Calculated properties

According to r²SCAN+rVV10, the (100) surface plane of orthorhombic ZrS2 [Pca21, no. 29] (12.8 Å thick) has a calculated smallest direct gap of 1.611 eV. According to PBE, the (0001) surface plane of rhombohedral Zr3N2 [R-3c, no. 167] (10.5 Å thick) has a mean distance to the nearest neighbour of 2.184 Å, a distance between the film's outermost nuclei of 9.562 Å and a shortest distance between two atoms of 2.058 Å. At the vdW-DF-cx level, the (100) surface plane of tetragonal IrO2 [P42/mnm, no. 136] (11.2 Å thick) shows a density of states within about 0.2 eV of the Fermi level of 0.797 states/eV per atom. At the LDA level, the (110) surface plane of cubic NbRu2Al [Fm-3m, no. 225] (6.4 Å thick) shows a mean distance to the nearest neighbour of 2.572 Å, a distance between the film's outermost nuclei of 4.548 Å and a shortest distance between two atoms of 2.528 Å. At the PBE level, the (100) surface plane of tetragonal Zr3Ga2 [P4/mbm, no. 127] (10.9 Å thick) (remark: doubtful: it includes the strain energy of another functional's geometry) shows a surface energy of 2.1 J/m2. At the PET-OMAD-S (machine-learned potential) level, tetragonal YScInN3 [I4mm, no. 107] shows a lowest optical phonon at the zone centre (negative if imaginary) of 112.3 cm⁻¹. At the MACE-MPA-0 (machine-learned potential) level, monoclinic SrCaC2H4O6Cl2 [Cm, no. 8] shows a shear modulus (Hill average) of 15.99 GPa, a Young's modulus (Hill average) of 41.19 GPa, a highest zone-centre vibration of the computed cell of 3326 cm⁻¹, an energy of mixing from CaCH2O3Cl and SrCH2O3Cl in the C2/m structure of 1.050 meV/atom, a Poisson's ratio (Hill average) of 0.288 and a longitudinal speed of sound in a polycrystal of 4.643 km/s. According to PBEsol, substitutional fluorine on the oxygen site (F_O) in orthorhombic ZrO2 [Ccce, no. 68] (doped at 1 in 16, biaxially strained by -3.6% in the (110) plane) (remark: doubtful: the moment doesn't fit the electron count, so bands are partly filled on this k-mesh) has a net spin moment of the cell of 0.531 μB and a largest spin moment on one atom of 0.072 μB. At the r2SCAN level, the (11-20) surface of SiGe [P-6m2] (9.8 Å film, hydrogen-capped) shows an electron affinity of 3.2 eV. According to SevenNet-0 (machine-learned potential), a neutral Ni vacancy in NiCu2 [Immm] (27-atom cell, Cu-rich) has a formation energy of 0.9 eV. According to PBE, a (110)-cut slab of BN (thickness: approx. 9 Å) has an electron affinity of 4.3 eV. According to PET-OMAD-S (machine-learned potential), cubic SiSn [Fm-3m, no. 225] has a volume of 22 Å³/atom. According to PBEsol, the (010) surface plane of orthorhombic Hf2TiC3 [Cmmm, no. 65] (20.3 Å thick) has a surface energy of 1.9 J/m2. At the r2SCAN level, a neutral N interstitial in Pd [Fm-3m] (27-atom cell, from the pure elements) shows a formation energy of 1.3 eV. According to r²SCAN+rVV10, hexagonal InCu2Sb [P-6m2, no. 187] has a density of states within about 0.2 eV of the Fermi level of 0.275 states/eV per atom and a mean Fermi velocity of 10.35 10⁵ m/s. At the PBEsol level, the (110) surface of Sc4InN5 [I4/mmm] (6.8 Å film) shows an electron affinity of 2.9 eV. At the PBEsol level, the (100) surface of MgZn4S5 [I-4] (4.3 Å film) shows a mean distance to the nearest neighbour of 2.223 Å, a distance between the film's outermost nuclei of 3.576 Å and a shortest distance between two atoms of 2.164 Å. According to PBEsol, Zr2CSn MAX phase [P63/mmc] has a volume of 18 Å³/atom. According to PBEsol, the (110) surface plane of tetragonal Mn2ZnAl [P4/mmm, no. 123] (5.7 Å thick) has a mean distance to the nearest neighbour of 2.559 Å, a distance between the film's outermost nuclei of 4.045 Å and a shortest distance between two atoms of 2.539 Å. According to PET-MAD-S 1.6 (machine-learned potential), TaReSi4 [C2/m] (remark: without LO-TO splitting) has a highest zone-center phonon frequency of 400 cm-1. According to PBEsol, the (11-20) surface plane of trigonal GaAlN2 [P3m1, no. 156] (4.7 Å thick) has an electron affinity of 3.9 eV. According to HSE06@PBE, hexagonal Ge3Si [P63mc, no. 186] has a calculated band gap of 0.6 eV. At the HSE06 level, scheelite-type RbTcO4 shows a calculated band gap of 4.9 eV. According to r2SCAN, B20 RhGe [P213] has a lattice constant a of 4.906 Å. Experimentally, it has a = 4.862 Å. At the WC level, the (0001) surface plane of A-type Y2O3 [P-3m1, no. 164] (5.9 Å thick) shows a surface energy of 0.9 J/m2. When Y2O3 (cubic, Ia-3) is measured, the mean surface energy is 1.66 J/m² (surface enthalpy). At the HSEsol level, a two-dimensional crystal of rhombohedral Sb2SeTe2 [R3m, no. 160] (2L) shows a calculated band gap of 0.5 eV. As measured, bulk Sb2SeTe2 (alloy, R-3m) has a band gap of 0.38 eV (4.2 K, infrared transmission). According to PBEsol, the (10-10) surface plane of hexagonal AgCl [P63mc, no. 186] (3.6 Å thick) has an electron affinity of 3.8 eV. In the lab, AgCl (Fm-3m) shows an electron affinity of 3 eV. According to rev-vdW-DF2, substitutional boron on the germanium site (B_Ge) in trigonal Ge2As2Te5 [P-3m1, no. 164] (1 in every 8 substituted) has a lattice constant a of 4.133 Å, a lattice constant c of 16.79 Å, a mean distance from the doped site to its 6 nearest neighbours of 2.807 Å and a change in volume per atom of -0.102 %. According to LDA, a two-dimensional crystal of HfSe2 has a lattice constant a of 3.688 Å, a mean distance to the nearest neighbour of 2.641 Å, a height between the outermost atoms of 3.124 Å and a mean distance from Se to its 3 nearest neighbours of 2.641 Å. At the HSE06 level, trigonal TiZrS3Se [P3m1, no. 156] shows a calculated widest gap near the Fermi level of 0.451 eV and a calculated gap between filled and empty levels of 0.451 eV. At the PBE+D3(BJ) level, a sheet of Hf2ZrS6 [C2/m] (2 layers) shows a cleavage energy of 0.4 J/m2. According to LDA, trigonal In3GaTeSe3 [P3m1, no. 156] has a calculated band gap of 0.2 eV.